According to r2SCAN+U, Li3Ni3OF7 (R3m) has a volume per atom of 10.5 Å^3/atom.

According to r2SCAN, LaCoAlCmO₆ (R3, No. 146) has a volume per atom of 10.8 Å^3/atom.

According to PBE, YAu₄In (F4̄3m, No. 216) has a volume per atom of 20.7 Å^3/atom.

In experiments on PbI2 (R-3m), the volume is 41.84 Å³/atom (diffraction). According to vdW-DF-cx, 6R-PbI₂ has a volume per atom of 42.0 Å^3/atom.

According to r2SCAN+rVV10, ThMg4As4 (P-3m1) has a volume per atom of 25.3 Å^3/atom.

According to r2SCAN, HfZrNi₂ (Pmma, No. 51) has a volume per atom of 16.3 Å^3/atom.

When Bi2CuO4 (P4/ncc) is measured, the volume is 14.96 Å³/atom (30 K, diffraction). According to r2SCAN, kusachiite (Bi₂CuO₄) has a volume per atom of 15.1 Å^3/atom.

According to r2SCAN, Na₃Mn₂S₄ (C2, No. 5) has a volume per atom of 23.1 Å^3/atom.

Experimentally, LiCdBO3 (P-6) has a volume of 10.88 Å³/atom (diffraction). At the PBE level, LiCdBO₃ (P6̄, No. 174) shows a volume per atom of 11.2 Å^3/atom.

According to r2SCAN, MgWRu₈ (Amm2, No. 38) has a volume per atom of 14.0 Å^3/atom.

At the r2SCAN level, Mo₂H (P3̄m1, No. 164) shows a volume per atom of 11.2 Å^3/atom.

According to r2SCAN, MoNiPt (Imm2, No. 44) has a volume per atom of 13.7 Å^3/atom.

According to r2SCAN, Sc₆Ta₃N₇ (P3̄m1, No. 164) (spin-unpolarized) has a volume per atom of 12.2 Å^3/atom.

At the PBE level, OsBe (Pm3̄m, No. 221) shows a volume per atom of 11.0 Å^3/atom.

At the r2SCAN+rVV10 level, CsSnBr₃ (P2₁/c, No. 14) shows a volume per atom of 37.9 Å^3/atom.

At the HSEsol level, Cs₂Zn₃SnP₄ (Cm, No. 8) shows a volume per atom of 24.6 Å^3/atom.

According to r2SCAN+U, SrMnO₂ (P3₁21, No. 152) has a volume per atom of 16.0 Å^3/atom.

When Bi2TeSe2 (R-3m) is measured, the volume is 29.43 Å³/atom (diffraction). At the r2SCAN+rVV10 level, skippenite (Bi₂TeSe₂) shows a volume per atom of 30.9 Å^3/atom.

At the r2SCAN level, NbVNi₂Pt₂ (P4/mmm, No. 123) (spin-unpolarized) shows a volume per atom of 13.8 Å^3/atom.

At the r2SCAN+U level, K₃Co₄O₈ (P4̄, No. 81) shows a volume per atom of 16.0 Å^3/atom.

At the r2SCAN+rVV10 level, As₂TeS₂ (Cm, No. 8) shows a volume per atom of 28.3 Å^3/atom.

At the r2SCAN level, ThMnGe (P4/nmm, No. 129) shows a volume per atom of 21.6 Å^3/atom.

According to r2SCAN, LiAgPb2F6 (P21/c) has a volume per atom of 14.6 Å^3/atom.

According to r2SCAN+rVV10, LiHo(CN2)2 (C2/m) has a volume per atom of 13.4 Å^3/atom.

At the r2SCAN level, YMnIn (P6₃/mmc, No. 194) shows a volume per atom of 23.3 Å^3/atom.

At the LDA level, Cu₃SnS₄ (I4̄2m, No. 121) shows a volume per atom of 18.2 Å^3/atom.

According to r2SCAN+U, Cr4Ge2O9 (R32) has a volume per atom of 11.6 Å^3/atom.

According to r2SCAN, CeIrSi₂ (Cmcm, No. 63) has a volume per atom of 18.5 Å^3/atom.

According to r2SCAN, MgIr₅B₄ (Cmmm, No. 65) has a volume per atom of 12.8 Å^3/atom.

According to r2SCAN, AcVO₄ (I4₁/a, No. 88) has a volume per atom of 14.4 Å^3/atom.

According to r2SCAN+rVV10, MgGeAs2 (I-42d) has a volume per atom of 24.4 Å^3/atom.

According to PBE, Ti₂Ta (I4/mmm, No. 139) has a volume per atom of 17.6 Å^3/atom.